When Sr2Zn2In2Cd3Ga in C2 is calculated with rev-vdW-DF2, the volume per atom is 25.0 A^3/atom.

Experiment gives Ti (P63/mmc) a volume of 17.66 Å³/atom (diffraction). When α-Ti in P63/mmc is calculated with GFN1-xTB (tight binding), the volume per atom is 18.3 A^3/atom.

When unstrained Ba2ZrO4 (I4/mmm) is measured, the volume is 17.16 Å³/atom (diffraction). When K2NiF4-type Ba2ZrO4 (+2% uniaxial strain along [100]) is calculated with GGA-PBEsol, the volume per atom is 16.8 A^3/atom.

We ran HSE on V5Pt3 in P-4m2 and found that its volume per atom is 13.8 A^3/atom.

We ran PET-OMat-S (machine-learned potential) on Hg2Mg3S2Te3 in R3m and found that its volume per atom is 30.9 A^3/atom.

We ran GGA-PBEsol on Zn8SO7 in P3m1 and found that its volume per atom is 12.5 A^3/atom.

We ran rVV10 on N3Cl in Cmc21 and found that its volume per atom is 16.6 A^3/atom.

When In4NPAs2 in R3m (-2% uniaxial strain along [1-100]) is calculated with r²SCAN, the volume per atom is 24.2 A^3/atom.

We ran DFT-LDA on Cs2Ag2SeTe in P-6m2 and found that its volume per atom is 31.8 A^3/atom.

We ran PET-MAD-S 1.6 (machine-learned potential) on BaPd2Sn in C2/m and found that its volume per atom is 25.8 A^3/atom.

When Ta5V in P4/mmm (+3% uniaxial strain along [110]) is calculated with rev-vdW-DF2, the volume per atom is 17.4 A^3/atom.

We ran GGA-PBEsol on HfAuAl in P63/mmc and found that its volume per atom is 17.6 A^3/atom.